SiH4 (I-43m), at 1 GPa by TPSSh -> theoretical Eg 7.79 eV
CO2 (P42/mnm), at 1.5 GPa by HSE06+D3 -> volume 13.2 Å³/atom [experiment: CO2 (Pa-3) at ambient pressure: volume 14.82 Å³/atom (150 K, diffraction)]
VNb3O8 (Pmmm), -2.4% uniaxial strain along [100] by r²SCAN -> theoretical Eg 0.00 eV
TaAsSe (P4/nmm) by PBEsol -> volume 18.0 Å³/atom
In3SiN (Cmcm) by MACE-MPA-0 (machine-learned potential) -> bulk modulus 58 GPa
Ni3GeS4 (Pmm2) by N12 -> D(E) averaged from about 0.2 eV below to about 0.2 eV above EF 0.778 states/eV per atom
Sn2HfGeO8 (Cmmm) by PBEsol -> enthalpy of formation -2.20 eV per atom
RbKPb2P2 (P3m1) by M06-SX -> theoretical minimum vertical band gap 1.030 eV
Ga4InHgS8 (P-42m), on the lattice of HgInGa4Se8 by LAK -> theoretical Eg 0.00 eV
ordered Sr0.5Ca0.5HfO3 (P4/mmm), on the lattice of SrPbHf2O6 by r²SCAN -> theoretical minimum vertical band gap 4.645 eV
CaLa2Zn6 (P6/mmm), +0.75% uniaxial strain along [0001] by r²SCAN -> volume 22.5 Å³/atom
AsIn2AlO6 (R3) by HSE06 (remark: doubtful: it includes the strain energy of another functional's geometry) -> enthalpy of formation -1.77 eV per atom
B2CSe (I-42d) by HSE06 -> me* 0.32 m0
SnPb2MgS4 (C2/m) by PBEsol -> bulk modulus 61 GPa
ordered RuRhCuAl0.5Ga0.5 (P4mm) by PET-OMat-S (machine-learned potential) -> volume 13.4 Å³/atom
PbPt2Pu2 (P4/mbm) by PBEsol -> volume 22.0 Å³/atom